Mg2Al3CrS8 in R-3m, temperature: 300 | Boltzmann equation in PET-OMat, on a structure that the potential relaxed and DFT didn't (remark: without scattering by spins) | lattice thermal conductivity along b at 300 K by the Boltzmann equation in a learned potential 9.26 W/(m K) | lattice thermal conductivity along c at 300 K by the Boltzmann equation in a learned potential 12.44 W/(m K)
BaSn4O9 in P321, No. 150 | hybrid DFT (HSE06) | energy of formation -1.8 eV/atom
Ag3V2O8 in P-1, No. 2 | r2SCAN+U | volume 13 Å³/atom
HfVIr in Cmcm, No. 63 | DFT (r2SCAN) | shear modulus 90 GPa | Young's modulus 239 GPa
Cu2CdSnTeSe3 in Cm, No. 8 | DFT (r2SCAN) | net moment 0.0 μB/atom
hexagonal Co2Ge in P63/mmc, (0001) surface | DFT (r2SCAN) | surface energy 1.1 J/m2
palladium(II) selenide(111) surface in P42/m, No. 84 | DFT (r2SCAN) | surface energy 0.8 J/m2
NaCuZrS3 in Cmcm, No. 63 | DFT (r2SCAN) | energy of formation -1.4 eV/atom
Th2Rh2Pb in P4/mbm | DFT (r2SCAN) | net moment 0.0 μB/atom
Re2C in R3m, No. 160 | DFT (r2SCAN) | shear modulus 269 GPa | Young's modulus 664 GPa
ScSbTe in Pnma, No. 62 | hybrid DFT (HSE06) | calculated band gap 0.3 eV
Cd4Te3S in Pmn21 | r2SCAN+rVV10 | shear modulus 14 GPa | Young's modulus 38 GPa
La2OSe2 in P21/c, No. 14 | derived from AMSET without the carriers' screening of phonons (r2SCAN's bands fitted to HSE06's, with spin-orbit coupling), and from the phonons' Boltzmann equation (r2SCAN+rVV10) | peak figure of merit with holes at 600 K for the lattice scaled from 300 K 0.096
La3AsS6 in Cmc21, No. 36 | hybrid DFT (HSE06) | calculated least direct gap 2.79 eV
ZrPt in Pm-3m, No. 221 | DFT (r2SCAN) | volume 19 Å³/atom; vs observed: volume = 18.13 Å³/atom (diffraction)
Pt5AlP in P4/mmm, No. 123 | r2SCAN, for the best-conducting or the mean polarisation (remark: above a zero of ε1 at 0.50 eV that is too damped to count) | energy of the lowest plasmon for the best-conducting or the mean polarisation 18.86 eV
Pd7ZnP2 in I4/mmm, No. 139 | phonons alone in r2SCAN, at 300 K | mean free path of electrons at 300 K in r2SCAN, with any correction for spin-orbit coupling 9.7 nm | phonon-limited resistivity at 300 K 17.28 μΩ cm
IrIn in Pm-3m, (221) surface | DFT (r2SCAN) | work function 4.7 eV
LuCo3Be2 in P6/mmm, No. 191 | DFT (PBEsol) | energy of formation -0.3 eV/atom
Al4BiAs3 in P-43m, No. 215 | r2SCAN+rVV10 | density 4.54 g/cm³ | energy above competing phases 60 meV/atom | cohesive energy 3.73 eV/atom
Li3MgAu2 in P-3m1, (11-20) surface | DFT (r2SCAN) | work function 3.4 eV
Li5CuAl2 in Pbam, No. 55 | DFT (r2SCAN) | volume 16 Å³/atom
Ra3Co(CN)3 in P63/m, No. 176 | DFT (r2SCAN) | net moment 0.0 μB/atom
CaPd2P2 in I4/mmm, No. 139 | DFT (r2SCAN) | volume 17 Å³/atom
Mg2TeSe in R3m, No. 160, temperature: 300, mass of: Mg, mass: 112.4 | Boltzmann equation in r2SCAN+rVV10, with Mg's mass set to 112.4 | share of the lattice thermal conductivity that is tunnelling between modes at 300 K by the Boltzmann equation in r2SCAN, with one element's mass changed 0.79 % | share of the heat-carrying phonons' scattering that is by four-phonon collisions at 300 K by the Boltzmann equation in r2SCAN, with one element's mass changed 13.7 % | free path beyond which half of the heat is carried at 300 K by the Boltzmann equation in r2SCAN, with one element's mass changed 79.2 nm | lattice thermal conductivity along a at 300 K by the Boltzmann equation in r2SCAN, with one element's mass changed 7.54 W/(m K) | lattice thermal conductivity along b at 300 K by the Boltzmann equation in r2SCAN, with one element's mass changed 7.54 W/(m K) | lattice thermal conductivity along c at 300 K by the Boltzmann equation in r2SCAN, with one element's mass changed 6.73 W/(m K)
SnGeO3 in R-3, No. 148 | MPB, on r2SCAN with the gap of HSE06 | shortest wavelength at which a waveguide's dispersion is anomalous 814 nm
SiSeS in P21/c, No. 14 | hybrid DFT (HSE06) | calculated band gap 3.7 eV
CsCl-type RhIn in Pm-3m | DFT (r2SCAN) | net moment 0.0 μB/atom
SnIrO4 in Cmmm, No. 65 | DFT (r2SCAN) | net moment 0.0 μB/atom
AgCdGaTe3 in Cm, No. 8 | hybrid DFT (HSE06) | energy of formation -0.4 eV/atom
La3O3Se in R-3, No. 148 | DFT (r2SCAN) | net moment 0.0 μB/atom
Zn3SeS2 in Cc, No. 9 | derived from AMSET without the carriers' screening of phonons (r2SCAN's bands fitted to HSE06's, with spin-orbit coupling), and from the phonons' Boltzmann equation (r2SCAN) | peak figure of merit with holes at 900 K for the lattice scaled from 300 K 0.248